First-principles data

r2SCAN meta-GGA predicts that Cu2 In1 Tm1 [Fm-3m] (remark: 4f moments left out) has a magnetic moment of 0.0 μB/atom. r2SCAN meta-GGA gives Ni1 P1 V1 [P-62m] a shear modulus of elasticity of 117 GPa and a modulus of elasticity of 295 GPa. r²SCAN+U predicts that spinel LiFeCr$_{4}$O$_{8}$ (remark: the magnetic order is undecided) has a largest local moment of 3.80 μB, a J$_{s}$ of 0.08 T and a magnetic energy difference ΔE = E$_{other}$ − E$_{FM}$ (lowest-energy other order) of -90 meV per magnetic atom. When Li0.5Fe0.5Cr2O4 (alloy, spinel, F-43m) is measured, the saturation moment per atom is 0.0143 μB (0 K). r²SCAN+rVV10 predicts that antimony telluride iodide [Pnma] has a density of 5.86 g/cc, a decomposition energy (negative if stable) of -26 meV per atom and an E$_{coh}$ per atom of 2.51 eV/atom. In experiments on it, the density is 5.96 g/cm³ (298 K, X-ray). DD-r²SCANH with spin-orbit coupling predicts that Ga1 K2 Na1 P2 [Ibam] has a calculated bandgap of 2.7 eV. r2SCAN meta-GGA gives La1 Na1 Pb1 [Pnma] a formation energy from the elements of -0.6 eV/atom. r2SCAN meta-GGA gives Cr1 O8 Rb1 Se2 [P-3] a density of 3.85 g/cc, a decomposition energy (negative if stable) of -21 meV per atom and an E$_{coh}$ per atom of 3.98 eV/atom. HSE06 hybrid DFT predicts that O20 Sr1 V8 [P2] has a magnetic moment of 0.0 μB/atom. r²SCAN+U gives Co1 F6 H3 [C2/m] a density of 3.12 g/cc and a decomposition energy (negative if stable) of 55 meV per atom. r2SCAN meta-GGA predicts that SCOC [I4/mmm] has a volume of 18 Å3/atom. As measured, it has a volume of 17.63 Å³/atom (diffraction). r2SCAN meta-GGA predicts that Ta4Os2Ge3 [Ima2] has a volume of 16 Å3/atom. r²SCAN+D4 gives Mo2 Se6 W1 [P-62m] a formation energy from the elements of -0.7 eV/atom. r²SCAN+rVV10 gives Cu3 Nb1 S1 Te3 [R3m] a density of 5.95 g/cc, a decomposition energy (negative if stable) of 21 meV per atom and an E$_{coh}$ per atom of 4.14 eV/atom. r2SCAN meta-GGA predicts that As1 C1 V3 [Pnma] has a density of 6.56 g/cc, a decomposition energy (negative if stable) of 23 meV per atom, an E$_{coh}$ per atom of 5.50 eV/atom and an electronic DOS g(E$_{F}$) of 0.64 per eV per atom. DFT (PBEsol) gives TiVAs2 [P-3m1] a volume of 16 Å3/atom. r2SCAN meta-GGA predicts that Ca4 La1 Sb1 Te4 [Cmmm] has a density of 4.65 g/cc and an E$_{coh}$ per atom of 4.19 eV/atom.